First-principles data

DFT (r2SCAN) run on tetragonal ZrAs2 (zirconium diarsenide) in P4/nmm, no. 129 finished: volume = 19.3 Å³/atom [experiment: ZrAs2 (Pnma): volume 18.87 Å³/atom (diffraction)]
DFT (r2SCAN) run on tetragonal La2NPdRu in P4/mmm, no. 123 finished: absorption of a small sphere in water (400 to 700 nm) = 22 μm²/μm³, absorption of a small sphere in water (700 to 1350 nm) = 5.5 μm²/μm³
DFT (r2SCAN) run on Ba6Sr2Ca in P21/m finished: elastic constant (C44) = 6.1 GPa, elastic constant (C55) = 5.9 GPa, elastic constant (C66) = 6.2 GPa, elastic constant (C15) = 0.1 GPa, elastic constant (C25) = 0.1 GPa, elastic constant (C35) = 0.1 GPa
r2SCAN+U+rVV10 run on TlNiVBr6 in C2 finished: electron density of states mass = 8.1 m_e, effective density of conduction states at 300 K = 5.8e+20 per cm³, distance to the next conduction band of its spin = 1.08 eV, hole mass = 2.9 m_e, hole density of states mass = 4.7 m_e, effective density of valence states at 300 K = 2.6e+20 per cm³